Simulation summary

rhombohedral KNbO$_3$ [R3m, no. 160]
functional: SevenNet-l3i5 (machine-learned potential)
formation energy per atom: -2.45 eV atom⁻¹
experimental value: KNbO3 (orthorhombic perovskite, Amm2): formation enthalpy = -1336 kJ/mol (powder, 298 K, oxide melt solution calorimetry with thermochemical cycle)

AgAuIn2Bi2 [F222]
functional: HSE06
remark: doubtful: it relaxed to a cell whose proportions differ from the given one's by over 8%
min. optical phonon freq. at Γ (imag. as negative): 26.84 cm^-1

Al3PAs2 [I-4m2]
functional: r²SCAN+D3(BJ)
formation energy per atom: -0.64 eV atom⁻¹

AgCuF$_6$ [P312, no. 149]
functional: SevenNet-l3i5 (machine-learned potential)
modulus of rigidity (Hill average): 19.33 GPa
Hill Young's modulus E$_H$: 51.57 GPa
C$_{11}$: 69.57 GPa
C$_{12}$: 37.06 GPa
C$_{13}$: 43.19 GPa
C$_{33}$: 85.15 GPa

HfN$_2$Nb$_2$Ti [Pm, no. 6]
functional: r2SCAN
mass density: 8.979 g/cm³
⟨d$_{NN}$⟩: 2.142 Å
cell parameter a: 4.919 Å
b lattice parameter: 3.046 Å
c-axis length: 5.435 Å
β (conventional cell): 91.43 °

CdF$_6$Tl [P$\bar{1}$, no. 2]
functional: r²SCAN+D3(BJ)
remark: without LO-TO splitting
maximum zone-center phonon frequency (no LO-TO splitting): 469 cm^-1

NaAg2ScCl6 [R3]
functional: HSE06
volume per atom: 24.6 A^3/atom

InSSb [P2$_1$/m, no. 11]
functional: r2SCAN
calculated band gap: 1.18 eV